Calculated properties

Calculations on BiSc3Ge6Te12 (P-1) with r2SCAN meta-GGA yield a ΔHf of -0.50 eV atom⁻¹. Calculations on GeAs (Cmc21, #36) with r2SCAN meta-GGA yield a ΔHf of -0.06 eV atom⁻¹. Calculations on LaHgBi (P4/nmm) with optB86b-vdW yield a ΔHf of -0.68 eV atom⁻¹. Calculations on H_i in HfAs2 (P4/nmm, #129) with r2SCAN meta-GGA (remark: in a cell of 12 atoms) yield a binding energy Eb of one inserted H atom of -0.79 eV and an effective volume of one added hydrogen atom of 4.5 Å3. Calculations on Ba2HfO4 (I4/mmm, #139) with r²SCAN+U ΔSCF, scaled to measurement yield an est. first 4f-to-5d transition energy of Ce(III) in absorption of 3.56 eV. Calculations on the (110) facet of Na3NbSe4 (Fdd2, #43) with r²SCAN+rVV10 yield a surface energy per unit area of 0.30 J/m2. With r2SCAN meta-GGA, we obtain for the (102) facet of BiCuCl4 (P4122, #91) a surface energy per unit area of 0.14 J/m2. Calculations on the (001) facet of La2Ir2In (P4/mbm, #127) with RPBE yield a N adsorption energy (RPBE) of -0.06 eV. Calculations on the (110) facet of Au2TiAl (Fm-3m, #225) with learned potential, on a structure that it relaxed and DFT didn't yield an E_ads of CO (MLIP energy and geometry, no DFT relaxation) of -1.18 eV. Calculations on HfV2O4(OH)2 (Pnma) with r²SCAN+U yield a computed smallest direct gap of 1.17 eV. With the study of doping limits (r²SCAN, against HSE06's band edges), we obtain for Ba2CuO(PO4) (Pbcm, #57) an n-type doping limit (E_CBM − EF) of 2.78 eV. With HSE06+D3, we obtain for wurtzite ZnS an average volume per atom of 19.2 Å3/atom. In the lab, it shows a volume of 19.81 Å³/atom (diffraction). Calculations on Tl3NbS4 (Pnma, #62) with HSE06 hybrid DFT yield a computed smallest direct gap of 3.00 eV and a computed fundamental gap including spin–orbit effects of 2.77 eV. Experiment gives Tl3NbS4 (I-43m) a band gap of 2.58 eV. Calculations on the (0001) surface of Ti9Pt2C8 (R-3m) with r2SCAN meta-GGA yield a WF of 4.20 eV. With r2SCAN meta-GGA, we obtain for GaV3O9 (P63/m, #176) an average volume per atom of 18.1 Å3/atom. Calculations on the (310) facet of Na2Sn2W3O12 (I213, #199) with r2SCAN meta-GGA (remark: perhaps lowered by a distortion) yield a surface energy per unit area of 0.34 J/m2. With r²SCAN+rVV10, we obtain for SrPb2Bi2 (Cmcm, #63) a net spin moment of 0.00 Bohr magnetons per atom. Calculations on LiCuMg10Zn16Te27 (R3m, #160) with r2SCAN meta-GGA yield a net spin moment of 0.00 Bohr magnetons per atom. Calculations on BaSr(O2)2 (P21/m) with r²SCAN+rVV10 yield an average volume per atom of 15.1 Å3/atom. Calculations on Cu2SeBr (R3m) with rev-vdW-DF2 yield an average volume per atom of 21.8 Å3/atom. Calculations on BaPbBiSbO6 (R3, #146) with r2SCAN meta-GGA yield an average volume per atom of 15.9 Å3/atom. Calculations on LiFe5As4 (C2/m, #12) with r2SCAN meta-GGA yield a mass per unit volume of 6.87 g/cc, a formation energy ΔEcp relative to the most competing phases of 39 meV atom⁻¹, an atomisation energy per atom of 3.81 eV atom⁻¹ and a total DOS at the Fermi energy of 0.38 per eV per atom. With r²SCAN+U, we obtain for Tl4WO5 (I4, #79) an average volume per atom of 18.2 Å3/atom. Calculations on Mg7Hg7ZnTcSe8S8 (Pm, #6) with r²SCAN+rVV10 yield a ΔHf of -0.77 eV atom⁻¹. Calculations on La12IrIn4 (Im-3m, #229) (nonmagnetic calculation) with r2SCAN meta-GGA yield an average volume per atom of 32.5 Å3/atom. Calculations on Zn4Be12PoSe15 (R3m, #160) with r²SCANh yield an average volume per atom of 18.9 Å3/atom. With HSE06 hybrid DFT, we obtain for Mg3Al2Ge3P8 (P-4, #81) a computed smallest direct gap of 2.08 eV and a computed fundamental gap including spin–orbit effects of 2.05 eV. With DD-r²SCANH with spin-orbit coupling, we obtain for Mg2Cd3TeS4 (I-4m2) a computed bandgap energy of 2.29 eV. With r2SCAN meta-GGA, we obtain for Gd6O(CO3)6(OH)4 (P3) a shear elastic modulus of 48 GPa and an E-modulus of 125 GPa. With r2SCAN meta-GGA, we obtain for CaNi7Pt56 (Fm-3m, #225) a ΔHf of -0.08 eV atom⁻¹. Calculations on Pt2ZnAl (I4/mmm, #139) with r²SCAN+rVV10 yield a ΔHf of -0.84 eV atom⁻¹. Calculations on kesterite Ag2ZnSnTe4 with HSE06+D3 yield an average volume per atom of 30.6 Å3/atom.